First-principles data

ZnCN2 [R-3m, No. 166], under uniaxial strain of -2% in the [1-100] direction
functional: vdW-DF2
V/N: 11.6 A^3/atom
experiment: unstrained ZnCN2 (I-42d): volume = 13.16 Å³/atom (293 K, diffraction)

Zr2VCu3 [P4/mmm]
functional: PET-OMat-S (machine-learned potential)
elastic stiffness coefficient c11: 109.7 GPa
elastic stiffness coefficient c12: 125.8 GPa
elastic stiffness coefficient c13: 120.5 GPa
elastic stiffness coefficient c33: 136.3 GPa
elastic stiffness coefficient c44: 49.56 GPa

Z-phase NbCrN
functional: MACE-MPA-0 (machine-learned potential)
elastic stiffness coefficient c44: 94.13 GPa
Poisson's ratio from the Hill-averaged bulk and shear moduli: 0.315
aggregate compressional wave velocity V_P: 7.360 km/s
polycrystalline transverse sound velocity: 3.827 km/s
Θ_D (elastic): 567.8 K

Ba4NiAu [C2/m]
functional: DFT (r2SCAN)
D(E) averaged from about 0.2 eV below to about 0.2 eV above E_F: 0.723 states/eV per atom
Voigt–Reuss–Hill shear modulus: 5.73 GPa
VRH-averaged elastic modulus E: 14.94 GPa
Poisson's ratio from the Hill-averaged bulk and shear moduli: 0.303
aggregate compressional wave velocity V_P: 2.072 km/s
polycrystalline transverse sound velocity: 1.102 km/s

V2W5 [C2/m]
functional: DFT (r2SCAN)
cell parameter a: 9.858 Å
b-axis lattice constant: 3.118 Å
lattice parameter c: 6.968 Å
density: 15.99 g/cc
mean NN distance: 2.688 Å
angle between the a and c axes of the conventional cell: 98.08 deg

CrAg3Te4 [P-43m, No. 215]
functional: DFT (r2SCAN)
magnetic moment: 0.14 μB per atom

SiC [P3m1, No. 156]
functional: DFT (r2SCAN)
conduction-band effective mass: 0.35 m_e
experiment: SiC (α, wurtzite, P63mc): electron mass = 0.6 m_e

YLuC3N6 [Cm]
functional: PET-OMAD-S (machine-learned potential)
lowest zone-centre optic mode frequency (negative when imaginary): 90.14 cm^-1

ZnIn2GeAs4 [I-42m, No. 121]
functional: DFT (r2SCAN)
E_form: -0.29 eV/atom

In2AsPS6 [Pmmn]
functional: hybrid DFT (HSE06)
E_form: -0.18 eV/atom

CaPtO3 [P6322]
functional: TASK
remark: doubtful
conduction-band effective mass: 2.21 m_e

Na2Sb2TeSe3 [P1, No. 1]
functional: hybrid DFT (HSE06)
calculated energy gap: 1.19 eV

Mg2CdZnS4 [P3m1, No. 156], under biaxial strain of +2.4% in the (0001) plane, other dimensions fixed
functional: DFT (r2SCAN)
conduction-band effective mass: 0.24 m_e

ZnGaNO [Pca21, No. 29], under uniaxial strain of -3% in the [100] direction
functional: DFT (r2SCAN)
hole effective mass m_h* harmonically averaged over directions: 0.505 m_e
E_strain: 6.766 meV/atom
uniaxial stress σ (positive in tension): -6.065 GPa

Mn3NP [Cmcm, No. 63], ferromagnetic configuration
functional: r2SCAN+rVV10
D(E) averaged from about 0.4 eV below to about 0.4 eV above E_F: 0.568 states/eV per atom
spin polarization around the Fermi energy: 7.02 %
largest atomic spin magnetic moment: 2.776 μB

Cs2Pb2STe2 [C2/m, No. 12]
functional: DFT (r2SCAN)
E_form: -0.87 eV/atom

AlB2-type CrB2 [P6/mmm], +3% biaxial strain in the (0001) plane
functional: DFT (LDA)
magnetic moment: 0.00 μB per atom

C4H6 [C2/m]
functional: HISS
calculated direct band gap: 6.894 eV

V2ReS3Se3 [Cm, No. 8]
functional: PBEsol+DMFT
calculated energy gap: 0.00 eV

Cd3SnPb2As3Sb3 [Cm, No. 8]
functional: DFT (r2SCAN)
Θ_D (elastic): 170.3 K

NaLi2Y3S6 [C2/m, No. 12]
functional: PET-OMat-S (machine-learned potential)
V/N: 21.3 A^3/atom

Cu2BiAlSe4 [I-42m, No. 121]
functional: mBJ
conduction-band effective mass: 0.69 m_e

GeBi2S2Te2 [Imm2, No. 44], external pressure of 2 GPa
functional: DFT-PBEsol
V/N: 27.6 A^3/atom

In2BN2Sb [P3m1, No. 156]
functional: rev-vdW-DF2
E_form: 0.25 eV/atom

MnCoGe [P63/mmc, No. 194]
functional: DFT (r2SCAN)
D(E) averaged from about 0.2 eV below to about 0.2 eV above E_F: 0.399 states/eV per atom
spin polarization around the Fermi energy: -2.01 %
largest atomic spin magnetic moment: 3.607 μB
experiment: ordered moment = 2.4 μB (hexagonal Ni2In-type, for Mn, NMR)

ordered Cd0.75Hg0.25Se [R3m, No. 160]
functional: GW (G0W0@r2SCAN)
calculated direct band gap: 0.802 eV

wolframite-type GaTaO4, under biaxial strain of +3% in the (001) plane
functional: hybrid DFT (HSE06)
maximum distance from Ga to its first-shell neighbors: 2.151 Å
ε_zz (z normal to the (001) plane): -2.342 %

Cu2FeSnS4 [I-42m]
functional: WC
remark: not the ground state
calculated energy gap: 0.00 eV
experiment: band gap = 1.3 eV

cabriite (Pd2CuSn)
functional: DFT-PBEsol
E_form: -0.37 eV/atom

Cd3ZnSe3Te [Pmm2, No. 25]
functional: Stillinger-Weber (force field)
V/N: 27.8 A^3/atom

Al2TaNbO8 [Cm, No. 8]
functional: HSE06@PBE
calculated energy gap: 5.65 eV

InFeGaF6 [C2, No. 5]
functional: DFT (r2SCAN)
V/N: 16.2 A^3/atom